With PBEsol, we obtain for Ti2RhAu3 (space group P4mm, No. 99) a DOS within ~0.4 eV of E_F of 0.661 states/eV per atom.

With B3PW91, we obtain for Ag2SiSSe2 (space group Cmc21, No. 36) a strong optical absorption onset E_onset at 10 μm⁻¹ of 3.125 eV, a reflectance at 589 nm of 21.19 %, a real part of the complex refractive index at 589 nm of 2.706, an optical constant k at λ = 589 nm of 0.000, a real part of the complex refractive index at 193 nm of 2.296 and an optical constant k at λ = 193 nm of 1.614.

Calculations on Ba2ZrTiO6 (space group P4/mmm, No. 123) (periodic 1/1 multilayer) with PET-OMat-S (machine-learned potential) yield a V/N of 14.2 Å3/atom.

With rMS-RPBEl, we obtain for TaVSi4 (space group P4/mmm, No. 123) (periodic 1/1 multilayer) a V/N of 13.7 Å3/atom.

With r2SCAN, we obtain for chalcopyrite zinc silicon diphosphide (space group I-42d, No. 122) a V/N of 18.9 Å3/atom.

With LDA, we obtain for Ti6SnPb (space group Pm-3, No. 200) (periodic 1/1 multilayer) a DOS within ~0.4 eV of E_F of 1.542 states/eV per atom.

With vdW-DF2, we obtain for TiVB2 (space group Pmc21, No. 26) (periodic 1/1 multilayer) a DOS within ~0.4 eV of E_F of 0.446 states/eV per atom.

Calculations on VPdPt4 (space group C2/m, No. 12) with r2SCAN yield a DOS within ~0.4 eV of E_F of 1.030 states/eV per atom.

Calculations on Fe2CoNi4W (space group P4/mmm) (2 + 2 superlattice) with PBEsol yield a DOS within ~0.4 eV of E_F of 0.898 states/eV per atom, a spin polarization around the Fermi energy of -36.14 % and a highest spin magnetic moment among all atomic sites of 2.661 μB.

With TM, we obtain for TaNbPd (space group P4/nbm, No. 125) (periodic 2/2 multilayer) a reflectance at 589 nm of 61.18 %, a real part of the complex refractive index at 589 nm of 3.155, an optical constant k at λ = 589 nm of 3.905, a real part of the complex refractive index at 193 nm of 1.391 and an optical constant k at λ = 193 nm of 2.145.

Calculations on a sheet of PbZnSe2 (two layers, turned 180°, Se over a hollow) with LDA (remark: doubtful) yield a workfunction of 2.91 eV.

With PBEsol+SOC, we obtain for Mo2Ni3Pt3 (space group R-3m, No. 166) (periodic 1/1 multilayer) a theoretical band gap E_g of 0.00 eV.

Calculations on SrGeN (space group P4/nmm, No. 129) with MACE-MPA-0 (machine-learned potential) yield an elastic modulus C44 of 15.69 GPa, a highest phonon frequency at q = 0 for the cell used in the calculation of 710.1 cm⁻¹, a Poisson's ratio ν_H in the Hill approximation of 0.286, a longitudinal acoustic velocity (polycrystalline average) of 4.287 km s⁻¹, a polycrystalline transverse sound velocity of 2.348 km s⁻¹ and an elastic-constant Debye temperature T_D of 291.3 K.

Calculations on MnNiS2 (space group P-4m2, No. 115) with r2SCAN+rVV10 yield a ΔE_f of -0.51 eV atom⁻¹.

Calculations on CuHg2BSe2S2 (space group C2, No. 5) (periodic 1/1 multilayer) with MACE-MPA-0+D3(BJ) (machine-learned potential) yield a V/N of 20.7 Å3/atom.

With OFR2, we obtain for SmOBr (space group P4/nmm) (remark: doubtful: it includes the strain energy of another functional's geometry) a ΔE_f of -2.86 eV atom⁻¹. In experiments on it, the formation enthalpy is -941.3 kJ/mol (with estimated heat capacities, at 298 K, by Knudsen effusion).

With r2SCAN+rVV10, we obtain for ZrSeS (space group R3m) (4 + 4 superlattice) a theoretical band gap E_g of 0.45 eV. When ZrSeS (P-3m1) is measured, the band gap is 1.46 eV (single crystal, n-type, approximate).

With SCAN+rVV10, we obtain for Cu3Ni3Li2 (space group R-3m, No. 166) (periodic 1/1 multilayer) a ΔE_f of 0.04 eV atom⁻¹.

Calculations on LaAgCdP2 (space group P3m1, No. 156) with PBEsol yield a hole eff. mass (directional harmonic avg.) of 0.238 m₀.

Calculations on Mo3WTe4Se4 (space group Pm) with rev-vdW-DF2 yield a ΔE_f of -0.40 eV atom⁻¹.

With SOGGA, we obtain for TaNbCr3Co (space group P2/m, No. 10) (periodic 1/1 multilayer) a net magnetic moment μ of 0.14 μB/atom.

With HSE12s, we obtain for CsGdS2 (space group R-3m, No. 166) a net magnetic moment μ of 1.75 μB/atom.

Calculations on AgCuAuI2Br2 (space group P-4, No. 81) (periodic 2/2 multilayer) with PBEsol yield a DOS within ~0.4 eV of E_F of 0.717 states/eV per atom.

Calculations on NbSeS (space group R3m, No. 160) (periodic 2/2 multilayer) with HSE12 yield a DOS within ~0.4 eV of E_F of 0.571 states/eV per atom.